First-principles data

With r2SCAN meta-GGA, we obtain for the cesium yttrium aluminum telluride CsY3Al4Te2 (#187) a heat of formation of -0.91 eV per atom.
With r²SCAN+rVV10, we obtain for Cu(NO3)2 (#14) a heat of formation of -0.39 eV per atom. Experimentally, Cu(NO3)2 (phase not stated) has a formation enthalpy of -302.9 kJ/mol (298 K).
With r2SCAN meta-GGA, we obtain for the hafnium platinum antimonide HfPt5Sb2 (#139) a heat of formation of -0.80 eV per atom.
Calculations on the magnesium palladium boride Mg4Pd12B (#229) with r2SCAN meta-GGA yield a heat of formation of -0.53 eV per atom.
Calculations on the potassium copper oxide KCu3O4 (#223) with r²SCAN+U+rVV10 yield a heat of formation of -0.70 eV per atom.
Calculations on Pb15Zr16PoO48 (#1) with r2SCAN meta-GGA yield a heat of formation of -2.67 eV per atom.
Calculations on the zirconium telluride ZrTe2 (#227) with r²SCAN+D4 yield a heat of formation of -1.04 eV per atom. As measured, ZrTe2 (P-3m1) has a formation enthalpy of -294.1 kJ/mol, or -1.016 eV/atom (powder, 298.15 K, fluorine combustion calorimetry).
Calculations on Tb2FeSe4 (Pnma) with r2SCAN meta-GGA yield a heat of formation of -1.63 eV per atom.
With HSE06+D3, we obtain for the neodymium selenide Nd2Se3 (#62) a heat of formation of -2.25 eV per atom. As measured, Nd2Se3 (I-43d) has a formation enthalpy of -225 kcal/mol (298 K).
Calculations on GeSb6Te2 (#164) with r²SCAN+D4 yield a heat of formation of 0.02 eV per atom.
With r2SCAN meta-GGA, we obtain for the gold chromium telluride AuCrTe4 (#14) a heat of formation of -0.17 eV per atom.
Calculations on the strontium magnesium arsenide Sr2Mg7As6 (#162) with r2SCAN meta-GGA yield a heat of formation of -1.00 eV per atom.
Calculations on Rb3ThSbO6 (#167) with r2SCAN meta-GGA yield a heat of formation of -2.23 eV per atom.
With r²SCANh, we obtain for the calcium tin niobium fluoride Ca7SnNb8F48 (#8) a heat of formation of -3.58 eV per atom.
Calculations on orthorhombic Ba2TiO4 (#62) with HSE06 hybrid DFT yield a heat of formation of -3.11 eV per atom. As measured, Ba2TiO4 (P21/c) has a formation enthalpy of -2243 kJ/mol.
Calculations on Ge3Se5 (#164) with r2SCAN meta-GGA yield a heat of formation of -0.17 eV per atom.